DFT results

Crystal & Symmetry & Theory & Remark & Formation energy [eV/atom] & observed \\
\hline
B5 Ga1 N4 Sb2 & Amm2, No. 38 & PBE+D3(BJ) & - & 0.21 & - \\
Bi1 Nb1 Se4 & Cmmm, No. 65 & revPBE & doubtful: it includes the strain energy of another functional's geometry & -0.30 & - \\
cupric selenide & P4/nmm, No. 129 & PET-OMat-S (machine-learned potential) & doubtful: it includes the strain energy of another functional's geometry & -0.08 & CuSe (P63/mmc): formation enthalpy -39.6 kJ/mol (at 298 K, by calorimetry) \\
wurtzite GaSb & P63mc & r2SCAN & doubtful: it includes the strain energy of another functional's geometry & -0.23 & GaSb (F-43m): formation enthalpy -41.9 kJ/mol \\